Task: estimate the r2SCAN result for SiP2O7 [P21] (no spin).
Answer: calculated energy gap 6.8 eV

Q: What does r2SCAN give for rhombohedral V₂Sc₃MgLiN₆ [#160]?
A: The mean atomic volume is 10 Å3/atom.

Q: What does r2SCAN give for the (100) face of tetragonal NbO(PO₄) (niobyl phosphate) [#119]?
A: The surface formation energy is 1.2 J/m².

Task: estimate the HSE06 result for hexagonal strontium monoaluminate [#173].
Answer: calculated energy gap 5.8 eV
When SrAl2O4 (P21) is measured, the optical gap is 6.5 eV (onset of fundamental absorption in VUV spectra).